Simulation summary

## copper(II) selenide (#129), +1.6% uniaxial strain along [110]
PBE+D3(BJ) results
remark: without LO-TO splitting
highest zone-center phonon: 237 cm-1
observed: unstrained CuSe (hexagonal CuSe, P63/mmc): highest zone-centre phonon 262 cm⁻¹ (powder, micro-Raman spectroscopy)

## Mo3SSe3Te2, 2D form
GLLB-SC results
calculated smallest direct gap: 2.011 eV

## SnHfPb2O6 (#225), at 4.5 GPa
r2SCAN meta-GGA results
lattice constant a: 8.132 Å
density: 9.976 g/cm³
mean distance to the nearest neighbour: 2.198 Å
mean distance from the Pb site to its 12 nearest neighbours: 2.875 Å

## KSbS2 (#15)
MACE-MPA-0 (machine-learned potential) results
volume: 31.4 Å³/atom

## Na2ReCl6 (#148)
rVV10 results
remark: not the ground state
elastic Debye temperature: 157.1 K

## beta-FeB (Pnma)
DFT (PBEsol) results
magnetic moment: 0.56 μB/atom
observed: saturation moment per atom 0.56 μB (extrapolated to 0 K)

## CoMgK2F6 (#123)
PBE+U results
formation energy: -3.11 eV/atom

## AlInCu2O4 (#164)
r2SCAN+D3(BJ) results
remark: without LO-TO splitting
highest zone-center phonon: 771 cm-1

## palladium, -2% biaxial strain in the (110) plane
revPBE results
density of states within about 0.2 eV of the Fermi level: 2.003 states/eV per atom
mean Fermi velocity: 3.098 10⁵ m/s

## Ruddlesden-Popper Ba2SnO4 (I4/mmm), +1.5% biaxial strain in the (001) plane
PET-OMat-S (machine-learned potential) results
remark: without LO-TO splitting
highest zone-center phonon: 507 cm-1

## PtTiSi2 (#51)
revPBE results
remark: doubtful: it includes the strain energy of another functional's geometry
formation energy: -0.56 eV/atom

## KInS2 (R-3m)
MACE-MPA-0 (machine-learned potential) results
volume: 24.6 Å³/atom
observed: KInS2 (C2/c): volume 27.91 Å³/atom (diffraction)